As measured, C4H8N10O8 (P-1) at ambient pressure has a volume of 9.79 Å³/atom (296 K, diffraction).
Task: estimate the r2SCAN+D3(BJ) result for triclinic C4H8N10O8 in P-1 (at a pressure of 2 GPa).
Answer: mean atomic volume 9 Å^3/atom

Task: estimate the r2SCAN+rVV10 result for orthorhombic Pt3Ag5 in Cmmm.
Answer: computed energy gap 0.0 eV

Task: estimate the vdW-DF2 result for trigonal NaAg2LaP2 in P-3m1.
Answer: harmonic mean of the directional hole effective masses 0.161 m₀

Task: estimate the DFT (PBEsol) result for tetragonal Mn3P in I-4 (+1.6% axial strain in the [001] direction) (remark: doubtful).
Answer: magnetization M 0.2 μB per atom

Q: What does r2SCAN+D4+SOC give for cubic Cs2NaNF6 in Fm-3m (at a pressure of 9 GPa)?
A: The mean atomic volume is 14 Å^3/atom.

Q: What does r2SCAN meta-GGA give for triclinic Lu2TaNbO8 in P-1?
A: The mean atomic volume is 12 Å^3/atom.

Q: What does HSE06 hybrid DFT give for monoclinic LaSc3As4Se4 in Pm?
A: The mean atomic volume is 21 Å^3/atom.

Task: estimate the DD-r2SCANH result for Sr3Ga3Ge2TaO14 in P321 (+2% biaxial strain in the (0001) plane).
Answer: computed minimum direct band gap 6.922 eV

Q: What does TASK give for orthorhombic PbZn2O3 in Immm?
A: The average electron effective mass is 0.83 m₀.

Task: estimate the MS-B86bl result for cubic PdAl2 in Fm-3m (at a pressure of 16 GPa).
Answer: mean atomic volume 16 Å^3/atom

Q: What does r2SCAN meta-GGA give for tetragonal Ta2Co in I4/mcm (-1.5% axial strain in the [110] direction)?
A: The energy difference ΔE with respect to the unstrained lattice is 2.021 meV/atom and the uniaxial normal stress (compression negative) is -2.586 GPa.

Q: What does DFT (PBEsol) give for Sn2Cd3SeTe4 in I4mm?
A: The mean atomic volume is 28 Å^3/atom.

Q: What does rVV10 give for rhombohedral SnCdSeTe in R3m?
A: The density of states within about 0.2 eV of the Fermi energy is 0.124 states/eV per atom.

Q: What does DFT (PBEsol) give for tetragonal CaIr2In2 in I4/mmm (I4/mmm before relaxation)?
A: The density ρ is 10.23 g/cm3, the nearest-neighbor distance averaged over all atoms is 2.703 Å, the a is 4.383 Å, the unit-cell parameter c is 11.05 Å and the minimum nearest-neighbour distance for Ir is 2.404 Å.

Q: What does DFT-LDA give for trigonal Ge6SiC in P3m1 (-1.2% (0001) biaxial strain)?
A: The density of states within about 0.2 eV of the Fermi energy is 0.093 states/eV per atom.

Task: estimate the HSE12+SOC result for cubic LiVPtHg in F-43m.
Answer: computed minimum direct band gap 0.664 eV and harmonic mean of the directional hole effective masses 0.351 m₀

Task: estimate the TM result for Mn4CoIr7Al4 in P-43m.
Answer: density of states within about 0.4 eV of the Fermi energy 0.499 states/eV per atom, spin polarisation near the Fermi level 92.59 % and maximum local spin moment 3.260 μB

Task: estimate the DFT (PBEsol) result for tetragonal V5RhGa2 in P-4m2.
Answer: formation enthalpy -0.4 eV/atom

Q: What does r2SCAN meta-GGA give for orthorhombic CsPo in Pbam (+2% (001) biaxial strain)?
A: The mean atomic volume is 50 Å^3/atom.

Task: estimate the r2SCAN+D3(BJ)-ATM result for orthorhombic TaRh5 in Cmmm.
Answer: density of states within about 0.2 eV of the Fermi energy 0.740 states/eV per atom

Experimentally, unstrained Si3N4 (c (cubic), Fd-3m) has a band gap of 4.8 eV.
Q: What does PBE0@PBE give for willemite-II Si3N4 in I-43d (+0.5% biaxial strain in the (001) plane)?
A: The computed minimum direct band gap is 6.409 eV.

Q: What does DFT (PBEsol) give for tetragonal TiCo5Al4 in P4/mmm (+3% axial strain in the [110] direction)?
A: The computed energy gap is 0.0 eV.

Task: estimate the DFT-LDA result for hexagonal TiSe2 (titanium diselenide) in P63mc (+1.6% (0001) biaxial strain) (remark: doubtful: the average over energy may be far from the value at the Fermi level itself, and can even change the other way).
Answer: density of states within about 0.2 eV of the Fermi energy 0.374 states/eV per atom

Q: What does DFT (PBEsol) give for orthorhombic NiO2F in C2221 (remark: without LO-TO splitting)?
A: The highest Γ-point phonon frequency is 1075 cm^-1.

Q: What does DFT (PBEsol) give for CaPdBN in P4/nmm (+3% biaxial strain in the (110) plane, other dimensions held)?
A: The computed energy gap is 0.0 eV.

Q: What does PBEsol+SOC give for monoclinic UV2O6 in C2/m?
A: The maximum local spin moment is 1.344 μB and the magnitude of the largest atomic orbital magnetic moment is 1.529 μB.

Task: estimate the PET-OMat-S (machine-learned potential) result for tetragonal Pt5CdSi in P4/mmm.
Answer: shear modulus (VRH average) 52.20 GPa, Young's modulus E in the Hill approximation 143.2 GPa, elastic constant C11 234.1 GPa, elastic constant C12 176.0 GPa, elastic constant C13 152.2 GPa and elastic constant C33 241.5 GPa

Q: What does DFT-LDA give for cubic Ga (gallium) in Fm-3m (remark: doubtful: it includes the strain energy of another functional's geometry)?
A: The energy relative to the Pa-3 phase is -19.02 meV/atom.

Q: What does r2SCAN meta-GGA give for rhombohedral Au4Co3IrTe8 in R-3m?
A: The density ρ is 8.949 g/cm3, the nearest-neighbor distance averaged over all atoms is 2.576 Å, the a is 7.747 Å, the unit-cell parameter c is 23.32 Å and the average distance from the Au site to its 2 nearest neighbors is 2.593 Å.

Task: estimate the PBEsol+D3(BJ) result for orthorhombic Cu3InO6 in Cmmm (remark: doubtful: the smearing may have much effect on the result).
Answer: density of states within about 0.2 eV of the Fermi energy 0.726 states/eV per atom and maximum local spin moment 0.000 μB

Q: What does DFT (PBEsol) give for tetragonal Na2ScRuO6 in P4/mmm (ordered, space group P4/mmm, 33% unlike pairs) (remark: doubtful)?
A: The ΔE relative to the Fm-3m configuration is 150.8 meV/atom.

Task: estimate the r2SCAN meta-GGA result for monoclinic In2Al10AsP7Sb4 in Cm.
Answer: density ρ 3.628 g/cm3, nearest-neighbor distance averaged over all atoms 2.461 Å, a 41.08 Å, cell length b 4.091 Å, unit-cell parameter c 7.067 Å and β (conventional cell) 99.90 deg